r2SCAN predicts that W3GeSi5 (I4mm) has a mean atomic volume of 13.7 Å³/atom.

r²SCAN+U gives CoK2I2Br2 (P-4) (remark: the magnetic order is undecided) a magnetization M of 0.43 μB/atom.

r²SCAN+rVV10 gives RbCoO2 (Ima2) a magnetization M of 0.00 μB/atom.

r²SCAN+rVV10 predicts that elpasolite EuKCs2Cl6 has a theoretical density of 3.19 g/cc, an energy relative to competing phases of 15 meV per atom and a cohesive energy per atom of 3.65 eV/atom.

r²SCAN+rVV10 predicts that Cd2TeSe (R3m) has a magnetization M of 0.00 μB/atom.

r²SCAN+rVV10 gives FeAgRa2S4 (P21/m) a theoretical density of 5.88 g/cc, an energy relative to competing phases of -24 meV per atom and a cohesive energy per atom of 4.39 eV/atom.

the Hubbard-I limit (on PBEsol, with multiplets scaled to measurement) gives SmSbTe (P4/nmm) a 4f electron-addition energy relative to the Fermi level of 1.38 eV and a lanthanide valence in the Hubbard-I approximation of 3.

PBE predicts that CoWP (P-62m) has a mean atomic volume of 12.3 Å³/atom.

HSE06+D3 gives Hg3AsSe4I (P63mc) a calculated minimum direct band gap of 2.14 eV, a theoretical density of 7.52 g/cc and an energy relative to competing phases of -14 meV per atom.

r²SCAN+U predicts that Cs3NiAlO5 (Cmcm) has an enthalpy of formation of -1.76 eV/atom.

r2SCAN predicts that CuY2LiGe2 (Pmmn) has a mean atomic volume of 19.5 Å³/atom.

r²SCAN+rVV10 gives RbIn3S5 (P2/m) a magnetization M of 0.00 μB/atom.

r²SCAN, on the structure from r²SCAN+rVV10, of the electrons alone gives CsAuS (Cmcm) an index of refraction computed with r²SCAN of 2.073 and a r²SCAN-calculated refractive index anisotropy Δn of 0.460.

r2SCAN predicts that Ta2Hf2O9 (P-1) has a mean atomic volume of 11.6 Å³/atom.

r2SCAN gives Co5O9 (Immm) a magnetization M of 0.28 μB/atom.

HSEsol predicts that K3Zr2Cl9 (P63/m) has a mean atomic volume of 28.6 Å³/atom.